{"formula": "NbO3Sr", "sg": "#221", "xc": "PBEsol", "total DOS at the Fermi energy [states/eV per atom]": 0.241}
{"formula": "NbTe2", "sg": "#205", "xc": "r2SCAN", "remark": "doubtful: it includes the strain energy of another functional's geometry", "E_form [eV per atom]": -0.1}
{"formula": "Zn6STe5", "sg": "Cm", "xc": "PBE", "cell parameter a [Å]": 15.86, "lattice constant b [Å]": 4.274, "cell length c [Å]": 10.18, "calculated density [g/cm3]": 5.318, "mean distance to the closest neighbouring atom [Å]": 2.564, "conventional-cell β [degrees]": 105.8}
{"formula": "NbO6Pb2Sc", "sg": "#25", "xc": "TPSS", "E_form [eV per atom]": -2.3}
{"formula": "RuMo2Si6", "sg": "P-3m1", "xc": "MACE-MPA-0 (machine-learned potential)", "V/N [Å³/atom]": 15}
{"formula": "rock-salt PbTe", "sg": "#225", "xc": "GW (G0W0 from PBE)", "theoretical band-gap energy [eV]": 1.1, "experiment": "band gap 0.19 eV (rock salt, 4 K, earlier experiment)"}
{"formula": "InTe5Tl", "sg": "#5", "xc": "MACE-MPA-0 (machine-learned potential)", "V/N [Å³/atom]": 36}
{"formula": "GeTe2", "sg": "#137", "xc": "HSE06", "theoretical band-gap energy [eV]": 0.0, "experiment": "GeTe2 (phase not stated): optical gap 0.82 eV (film, annealed at 100 °C, partly crystallised, Tauc plot)"}
{"formula": "Li4AgCl5", "sg": "R-3m", "xc": "r2SCAN", "reciprocal of the direction-averaged inverse hole effective mass [m₀]": 3.045}
{"formula": "HLiNbO6Ta", "sg": "#146", "xc": "LDA", "remark": "doubtful", "reciprocal of the direction-averaged inverse hole effective mass [m₀]": 2.012}
{"formula": "OTe2Y2", "sg": "#187", "case": "-2% uniaxial strain along [0001]", "xc": "PBE", "V/N [Å³/atom]": 28}
{"formula": "ordered Sn0.125Si0.875C", "sg": "#160", "xc": "PET-OMAD-S (machine-learned potential)", "elastic stiffness constant C44 [GPa]": 123.5}
{"formula": "O4TaTl", "sg": "#36", "xc": "PBE", "V/N [Å³/atom]": 14}
{"formula": "Mg3S2Te", "sg": "#156", "xc": "PBE", "lowest optical phonon frequency at Γ (imaginary shown as negative) [cm-1]": 46.99, "mean high-frequency relative permittivity": 4.691, "long-wavelength index of refraction (isotropic average)": 2.166}
{"formula": "Ba3HfPb2O9", "sg": "Amm2", "xc": "PBEsol", "remark": "doubtful: the gap is so narrow that the bands may be inverted", "reciprocal of the direction-averaged inverse hole effective mass [m₀]": 1.176}
{"formula": "Al2LaO6Y", "sg": "#155", "case": "+2.4% uniaxial strain along [11-20]", "xc": "r2SCAN", "remark": "doubtful: the cells may differ in a second way, such as a distortion that only some of them made, so their differences needn't come from the stated change", "shortest bond length from Y to its first coordination sphere [Å]": 2.307, "longest Y–X distance (X = first-shell neighbor) [Å]": 2.334}
{"formula": "Cu2TeS4", "case": "sheet", "xc": "HSEsol", "remark": "doubtful: the step to a band edge, which was taken from another method's bands, may not hold here", "theoretical minimum direct band gap [eV]": 1.418}
{"formula": "C6NbSi5", "sg": "#156", "xc": "MACE-MPA-0 (machine-learned potential)", "remark": "doubtful: the cell is unstable against strain in DFT", "compression modulus [GPa]": 201}
{"formula": "HfO6Si2", "sg": "#5", "xc": "PBE+SOC", "V/N [Å³/atom]": 16}
{"formula": "Na2O4S-V", "xc": "r2SCAN", "remark": "without LO-TO splitting", "top zone-centre optical mode [cm-1]": 1150, "experiment": "highest zone-centre phonon 1154 cm⁻¹ (thenardite, Raman spectroscopy)"}
{"formula": "C2GaTa", "sg": "#186", "xc": "r2SCAN", "CBM effective mass [m₀]": 0.57}
{"formula": "ordered Ga0.5Al0.5N", "sg": "#156", "case": "P3m1 order with 17% unlike pairs", "xc": "PET-OMAD-S+D3(BJ) (machine-learned potential)", "energy difference ΔE with respect to the P3m1 arrangement having 33% dissimilar-atom pairs [meV per atom]": -0.372}
{"formula": "Bi3GeScSe7", "sg": "#156", "xc": "r²SCAN+rVV10", "theoretical minimum direct band gap [eV]": 0.919}
{"formula": "RhIrAl2", "sg": "P4/mmm", "case": "on the lattice of RhCoAl2", "xc": "PBE", "lowest optical phonon frequency at Γ (imaginary shown as negative) [cm-1]": 140.6}